With G0W0 and the Bethe-Salpeter equation, for the lowest exciton, which may be dark or indirect, we obtain for rock salt strontium telluride (lattice parameters and atomic positions from r2SCAN+rVV10) (remark: estimated for the indirect exciton, with the direct one at 3.90 eV) a computed optical gap of 3.09 eV. Experiment gives it a smallest direct gap of 3.6 eV (optical spectroscopy).
Calculations on orthorhombic palladium diselenide (single point on the r2SCAN geometry) with r2SCAN with independent particles and HSE06's gap, where absorption reaches 1 per μm (remark: by direct transitions alone, 0.65 eV above the indirect gap) yield a computed optical gap of 1.64 eV. In the lab, PdSe2 (Pbca) shows a band gap of 0.49 eV (layered pentagonal, 300 K, photoconductor spectral response).
With G0W0 and the Bethe-Salpeter equation, for the lowest exciton, which may be dark or indirect, we obtain for Zn2MoO4(SeO3) in P2_1 (single point on the r2SCAN geometry) a computed optical gap of 4.55 eV.
Calculations on delafossite AgInO2 in R-3m (on the r2SCAN structure) with r2SCAN with independent particles and HSE06's gap, where absorption reaches 1 per μm (remark: by direct transitions alone, 1.90 eV above the indirect gap) yield a computed optical gap of 3.52 eV. Experiment gives it a band gap of 1.92 eV (α, delafossite).
With G0W0 and the Bethe-Salpeter equation, for the lowest exciton, which may be dark or indirect, we obtain for calcium ferrite-type strontium indate (single point on the r2SCAN geometry) a computed optical gap of 3.64 eV. In experiments on it, the band gap is 3.6 eV (tunnel structure).
Calculations on CsTmCdTe3 in Cmcm (lattice parameters and atomic positions from r2SCAN+rVV10) with G0W0 and the Wannier-Mott model, for the lowest exciton, which may be dark or indirect (remark: with the binding by the Wannier–Mott model; 4f levels left out) yield a computed optical gap of 2.80 eV. Experiment gives CsTmCdTe3 (Cmcm) a band gap of 2.01 eV (orthorhombic).
With r2SCAN with independent particles and HSE06's gap, where absorption reaches 1 per μm, we obtain for antifluorite Mg2Sn in Fm-3m (on the r2SCAN structure) (remark: by direct transitions alone, 1.85 eV above the indirect gap) a computed optical gap of 2.05 eV. In experiments on it, the band gap is 0.33 eV (0 K, indirect).
With r2SCAN+rVV10 with independent particles and HSE06's gap, where absorption reaches 1 per μm, we obtain for chalcopyrite copper gallium telluride (lattice parameters and atomic positions from r2SCAN+rVV10) a computed optical gap of 1.45 eV. When it is measured, the band gap is 1.23 eV (chalcopyrite).